{"formula": "Au5Sn", "sg": "#155", "case": "bismuth-for-tin substitution, substitution level 1/4", "xc": "PBE", "unit-cell parameter a [angstrom]": 5.208, "cell length c [angstrom]": 14.77, "average nearest-neighbor distance at the 12-coordinate dopant site [angstrom]": 3.062, "change in average atomic volume [%]": 1.220}
{"formula": "Zn4SSe2Te", "sg": "#156", "xc": "PBEsol", "unit-cell parameter a [angstrom]": 4.006, "cell length c [angstrom]": 13.17, "mass per unit volume [g/cm3]": 5.253, "nearest-neighbor distance averaged over all atoms [angstrom]": 2.421, "shortest interatomic distance d_min [angstrom]": 2.310}
{"formula": "α-thorium silicate", "xc": "r2SCAN", "unit-cell parameter a [angstrom]": 7.151, "cell length c [angstrom]": 6.328, "expt.": "a = 7.132, c = 6.322 Å (thorite)"}
{"formula": "Rb2SiF6", "sg": "Fm-3m", "case": "O substituting for F, 1 in 24", "xc": "r2SCAN", "unit-cell parameter a [angstrom]": 8.399, "average distance from the dopant site to its nearest neighbor [angstrom]": 1.734, "change in average atomic volume [%]": 0.522}
{"formula": "CaNiH3", "sg": "#166", "xc": "PBEsol", "unit-cell parameter a [angstrom]": 4.922, "cell length c [angstrom]": 6.026}
{"formula": "LiAlAs2O7", "sg": "#5", "xc": "PBE", "unit-cell parameter a [angstrom]": 6.680, "cell parameter along the b axis [angstrom]": 8.133, "cell length c [angstrom]": 4.708, "expt.": "a = 6.583, b = 8.007, c = 4.635 Å (single crystal, 293 K, single-crystal X-ray diffraction, on the paper's own axes)"}
{"formula": "CrSi2-type HfSn2", "case": "titanium-for-hafnium substitution, 16.7% Ti doping", "xc": "r2SCAN", "unit-cell parameter a [angstrom]": 5.496, "cell length c [angstrom]": 7.596, "average nearest-neighbor distance at the 10-coordinate dopant site [angstrom]": 3.080, "change in average atomic volume [%]": -0.995}
{"formula": "rocksalt rubidium chloride", "sg": "#225", "xc": "PBEsol", "unit-cell parameter a [angstrom]": 6.540, "mass per unit volume [g/cm3]": 2.871, "nearest-neighbor distance averaged over all atoms [angstrom]": 3.270, "mean interatomic distance between chlorine and its 6 nearest neighbouring atoms [angstrom]": 3.270, "expt.": "a = 6.58 Å, density 2.76 g/cm³ (cubic, 298 K)"}
{"formula": "Si4C", "sg": "#119", "xc": "r2SCAN", "unit-cell parameter a [angstrom]": 3.519, "cell length c [angstrom]": 25.43}
{"formula": "AlAs (aluminum arsenide)", "xc": "PBE", "unit-cell parameter a [angstrom]": 5.736, "mass per unit volume [g/cm3]": 3.587, "nearest-neighbor distance averaged over all atoms [angstrom]": 2.484, "mean interatomic distance between arsenic and its 4 nearest neighbouring atoms [angstrom]": 2.484, "expt.": "a = 5.661 Å (zincblende, 298 K), density 3.76 g/cm³ (zincblende, calculated from lattice parameter)"}
{"formula": "Li2ZrTeO6", "sg": "#146", "case": "lead-for-lithium substitution (site 2 of 2), 12.5% Pb doping", "xc": "PBE", "unit-cell parameter a [angstrom]": 5.384, "cell length c [angstrom]": 14.04, "average nearest-neighbor distance at the 3-coordinate dopant site [angstrom]": 2.371, "change in average atomic volume [%]": 6.369}
{"formula": "CoNiSi4", "sg": "#59", "case": "iron-for-cobalt substitution, substitution level 1/4", "xc": "PBE", "unit-cell parameter a [angstrom]": 3.809, "cell parameter along the b axis [angstrom]": 5.392, "cell length c [angstrom]": 7.600, "average nearest-neighbor distance at the 8-coordinate dopant site [angstrom]": 2.312, "change in average atomic volume [%]": 0.115}